Computed values

compound; symmetry; case; functional; remark; formation enthalpy [eV/atom]; lab value
LiMgSb (lithium magnesium antimonide); P4/nmm, no. 129; -; r2SCAN meta-GGA; -; -0.6; -
BiSbS3; Cm, no. 8; -; r2SCAN+D3(BJ); doubtful: it includes the strain energy of another functional's geometry; -0.4; -
Mg-Sm-Nd compound Mg2SmNd; Fm-3m, no. 225; -; PET-OMat-S (machine-learned potential); -; -0.1; -
InAlAsBi; R3m, no. 160; -; SevenNet-l3i5 (machine-learned potential); -; -0.1; -
MoSeO6; Pmn21, no. 31; -; rev-vdW-DF2; -; -1.1; -
Ga2AlAs2Sb; P3m1, no. 156; -; TPSS; -; -0.3; -
cubic perovskite barium titanate; -; -; DFT (PBE); -; -3.1; BaTiO3 (P4mm): formation enthalpy = -1660 kJ/mol (298 K, Barin's thermochemical tables)
BiTaTe4; P-6m2; -; PET-OMAD-S (machine-learned potential); doubtful: it includes the strain energy of another functional's geometry; -0.1; -
CdGeCl6; -; two-dimensional (2D) nanosheet; PET-MAD-S 1.6 (machine-learned potential); -; -1.1; -
Zr-Zn compound ZrZn3; Pm-3m, no. 221; -; WC; -; -0.3; -
In4Ga4As7Sb; Amm2; -; PET-OMat-S (machine-learned potential); -; -0.2; -
ordered InAs0.5Sb0.5; P3m1, no. 156; -; DFT (PBE); -; -0.1; -
Sn2SiGe3; P3m1, no. 156; -; r2SCAN meta-GGA; -; 0.1; -
Mn-Fe-Co-Ni compound MnFe2Co3Ni6; Pmm2, no. 25; -; PET-OMat-S (machine-learned potential); -; -0.1; -
Y2SiGeO7; Cm, no. 8; -; DFT (PBE); doubtful: it includes the strain energy of another functional's geometry; -2.9; -
Pb3Hg2Te5 (lead mercury telluride); C2/m, no. 12; -; WC; doubtful: it includes the strain energy of another functional's geometry; -0.2; -
SnNb2Te6 (tin niobium telluride); -; two-dimensional (2D) nanosheet; SCAN; doubtful: it includes the strain energy of another functional's geometry; -0.3; -
NbV2MoSe6; R3; -; DFT (PBEsol); -; -0.6; -
Cs2BaV4O12 (cesium barium vanadium oxide); P4/mmm, no. 123; -; r2SCAN meta-GGA; -; -2.7; -
Nb4AsP3; Cc; Cc order with 38% unlike pairs; DFT-LDA; doubtful: it includes the strain energy of another functional's geometry; -1.0; -
Pb2ZrTiO6 (PZT 50/50); Pmm2, no. 25; -; DFT (PBEsol); -; -2.4; -
BaNiV2O7 (barium nickel vanadium oxide); Pmmn, no. 59; -; PBE+U; -; -2.2; -
Zr3Mo3C2N4; P-3m1; -; PET-MAD-S 1.6 (machine-learned potential); -; -0.5; -
Co4HfZrSi4 (cobalt hafnium zirconium silicide); C2/m, no. 12; -; DFT-LDA; doubtful: it includes the strain energy of another functional's geometry; -0.9; -